According to PET-OMAD-S (machine-learned potential), orthorhombic Mg3Y6Al2In intermetallic in Immm (+1.5% [010]/[001] shear strain) (remark: without LO-TO splitting) has a maximum zone-center phonon frequency (no LO-TO splitting) of 247 cm^-1.

At the DFT (PBEsol) level, ZnCu2SiS4 in Pmn21 (remark: without LO-TO splitting) shows a maximum zone-center phonon frequency (no LO-TO splitting) of 510 cm^-1.

According to PET-OMAD-S (machine-learned potential), AuSn2Sb in R3m (remark: without LO-TO splitting) has a maximum zone-center phonon frequency (no LO-TO splitting) of 128 cm^-1.

According to DFT (PBEsol), tetragonal Ca4SbAs in P4/mmm (remark: without LO-TO splitting) has a maximum zone-center phonon frequency (no LO-TO splitting) of 209 cm^-1.

According to DFT (PBEsol), rhombohedral thorium osmium hydride (ThOsH6) in R-3m (+3% (10-10) biaxial strain) (remark: without LO-TO splitting) has a maximum zone-center phonon frequency (no LO-TO splitting) of 2032 cm^-1.

At the PET-MAD-S 1.6 (machine-learned potential) level, AlBP2 in P-4m2 (remark: without LO-TO splitting) shows a maximum zone-center phonon frequency (no LO-TO splitting) of 683 cm^-1.

According to HSE06 hybrid DFT, tetragonal calcium iridium zinc carbide (Ca2IrZnC) in P4/mmm (remark: without LO-TO splitting) has a maximum zone-center phonon frequency (no LO-TO splitting) of 760 cm^-1.

According to r2SCAN meta-GGA, TaCuSi2 in P4/nmm (on the lattice of HfCuSi2) (remark: without LO-TO splitting) has a maximum zone-center phonon frequency (no LO-TO splitting) of 335 cm^-1.

At the MACE-MPA-0 (machine-learned potential) level, MoIr4Al5 in P4/mmm (remark: without LO-TO splitting) shows a maximum zone-center phonon frequency (no LO-TO splitting) of 381 cm^-1.

According to PET-OMat-S (machine-learned potential), triclinic SnIn5Sb3Te in P1 (under uniaxial strain of -3.6% in the [010] direction) (remark: without LO-TO splitting) has a maximum zone-center phonon frequency (no LO-TO splitting) of 178 cm^-1.

At the DFT (PBEsol) level, tetragonal ZrNbRu intermetallic in I4mm (at the lattice parameters of TaNbRu) (remark: without LO-TO splitting) shows a maximum zone-center phonon frequency (no LO-TO splitting) of 277 cm^-1.

At the PET-OMat-S (machine-learned potential) level, ZrW2Mo5 in I4/mmm (remark: without LO-TO splitting) shows a maximum zone-center phonon frequency (no LO-TO splitting) of 256 cm^-1.

At the MACE-MPA-0 (machine-learned potential) level, tetragonal cesium potassium lithium telluride (CsKLi2Te2) in P4mm (remark: without LO-TO splitting) shows a maximum zone-center phonon frequency (no LO-TO splitting) of 297 cm^-1.

According to PET-OMat-S (machine-learned potential), tetragonal Ni2CuGa intermetallic in P4/mmm (at the lattice parameters of Pt2CuGa) (remark: without LO-TO splitting) has a maximum zone-center phonon frequency (no LO-TO splitting) of 155 cm^-1.

According to DFT (PBEsol), ZnIn2Te4 in I-4 (remark: without LO-TO splitting) has a maximum zone-center phonon frequency (no LO-TO splitting) of 182 cm^-1. Measurements on it find a highest zone-centre phonon of 171 cm⁻¹ (far-infrared reflectivity).

At the SevenNet-0+D3(BJ) (machine-learned potential) level, monoclinic beryllium copper gallium sulfide (BeCuGaS3) in Cm (at the lattice parameters of BeCuGaSe3) (remark: without LO-TO splitting) shows a maximum zone-center phonon frequency (no LO-TO splitting) of 501 cm^-1.